PBE run on CaCdNi4O8 [F-43m] finished: electronic DOS in a window of about ±0.4 eV centered on the Fermi energy = 0.492 states/eV per atom, spin polarisation in the vicinity of the Fermi level = 82.57 %, largest on-site spin moment = 0.744 μ_B
r²SCAN run on ordered AlP0.5As0.5 [Cm] finished: computed direct gap Eg,dir = 2.160 eV
rev-vdW-DF2 run on ordered GeS0.75Se0.25Te [P3m1], in the unit cell of Sn4S3SeTe4 (remark: doubtful: a control may not isolate what it is meant to, or may not be quite as described) finished: electronic DOS in a window of about ±0.4 eV centered on the Fermi energy = 0.726 states/eV per atom
LAK run on VNiGeSi [Pmn21] finished: net magnetic moment μ = 0.3 μB/atom
PBEsol+D3(BJ) run on AgCu2Sn [R3m] (remark: doubtful: it includes the strain energy of another functional's geometry) finished: formation energy from the elements = 0.1 eV atom⁻¹
PBEsol run on Ba2Ag2PBi [P-6m2] finished: volume = 29 Å³ per atom
PBEsol run on NbW2CN2 [P-6m2], -2.4% biaxial strain in the (0001) plane finished: unit cell dimension a = 2.829 angstrom, c-axis lattice parameter = 8.615 angstrom, mass density = 13.93 g/cm^3, mean distance to the closest neighbouring atom = 2.165 angstrom, shortest bond length from W to its first coordination sphere = 2.155 angstrom, distance from W to its farthest first-shell neighbor = 2.161 angstrom
PET-OMat-S (machine-learned potential) run on Ti3VSi4 [Pmmm], uniaxial strain ∥ [100]: -2.4% finished: volume = 14 Å³ per atom
PBEsol run on cubic double perovskite strontium nickel tungstate, -0.8% (111) biaxial strain finished: computed bandgap energy = 0.9 eV [experimental value: unstrained Sr2NiWO6 (I4/m): band gap 3.3 eV (powder, UV-vis diffuse reflectance)]
r2SCAN+D4 run on Cd3Se2Te [P3m1], P3m1 site ordering, fraction of unlike pairs = 33% (remark: doubtful: it includes the strain energy of another functional's geometry) finished: formation energy from the elements = -0.7 eV atom⁻¹
PET-OMat-S (machine-learned potential) run on hexagonal-diamond germanium [P6_3/mmc], -1% (0001) biaxial strain (remark: without LO-TO splitting) finished: top zone-centre optical mode = 284 1/cm [experimental value: unstrained Ge (4-layer polytype, P63/mmc): highest zone-centre phonon 299 cm⁻¹ (powder, Raman)]
PBE run on chromium diselenide, two-dimensional (2D) nanosheet, uniaxially strained in-plane by +1%, normal to a shortest lattice vector finished: work function φ = 5.5 eV
PW91 run on ordered Hf0.5Zr0.5O2 [I4_1/a] (remark: doubtful: it includes the strain energy of another functional's geometry) finished: formation energy from the elements = -3.6 eV atom⁻¹
PBEsol run on MgCdGeSiO6 [R3] finished: volume = 10 Å³ per atom
PET-MAD-S 1.6 (machine-learned potential) run on Mg7Li [P-6m2], -1% (0001) biaxial strain finished: strain energy = 1.256 meV per atom, average in-plane stress (tensile positive) = -0.915 GPa
GW (G₀W₀@PBEsol) run on AlBN2 [P3m1] finished: computed bandgap energy = 3.1 eV
TPSS run on elpasolite Rb2NaAlF6 finished: formation energy from the elements = -3.2 eV atom⁻¹
LDA run on Fe3PtNi3 [R3m] finished: net magnetic moment μ = 1.5 μB/atom
PBE run on tungsten carbide [F-43m] finished: formation energy from the elements = 0.5 eV atom⁻¹ [experimental value: WC (P-6m2): formation enthalpy -8.9 kcal/mol (298 K)]
LDA run on alpha-beryllium chloride [Ibam], -1% (100) biaxial strain finished: electron band mass = 0.37 m0
PBE+D3(BJ) run on NbWS2Se2 [P3m1], (0001) in-plane biaxial strain of -2.4%, no out-of-plane cell relaxation finished: mean distance to the closest neighbouring atom = 2.462 angstrom, shortest bond length from Se to its first coordination sphere = 2.531 angstrom, distance from Se to its farthest first-shell neighbor = 2.566 angstrom
PBEsol run on Ni2InSb [Pmm2], pressure: 4 GPa finished: c-axis lattice parameter = 5.176 angstrom, mass density = 9.336 g/cm^3, mean distance to the closest neighbouring atom = 2.478 angstrom, avg. NN distance at the Sb site (6 neighbors) = 2.598 angstrom
MACE-MPA-0 (machine-learned potential) run on cubic cadmium zirconate finished: volume = 14 Å³ per atom
PBE run on YScInN3 [I4mm], +1.5% (110) biaxial strain (remark: doubtful) finished: electron band mass = 0.31 m0
MACE-MPA-0+D3(BJ) (machine-learned potential) run on Sr2ZrPbO6 [P4/mmm], in the unit cell of Ba2ZrPbO6 finished: bulk modulus K = 111 GPa
SevenNet-l3i5 (machine-learned potential) run on NbCrP [Pnma] finished: formation energy from the elements = -0.8 eV atom⁻¹
MACE-MPA-0 (machine-learned potential) run on SnSiGeO6 [P2] finished: formation energy from the elements = -2.0 eV atom⁻¹
PBEsol run on TiMoN2 [Pmm2] finished: formation energy from the elements = -1.3 eV atom⁻¹
PET-OMat-S (machine-learned potential) run on TiSn2 [I4/mcm] finished: volume = 23 Å³ per atom
PBEsol run on ZrTaCu2 [P4mm] finished: electronic DOS in a window of about ±0.4 eV centered on the Fermi energy = 0.883 states/eV per atom
PBEsol run on strontium zirconate [Imma] finished: formation energy from the elements = -3.4 eV atom⁻¹ [experimental value: SrZrO3 (Pnma): formation enthalpy -1767.3 kJ/mol (298 K)]
PBEsol run on CdPbSeTe [R3m] finished: formation energy from the elements = -0.3 eV atom⁻¹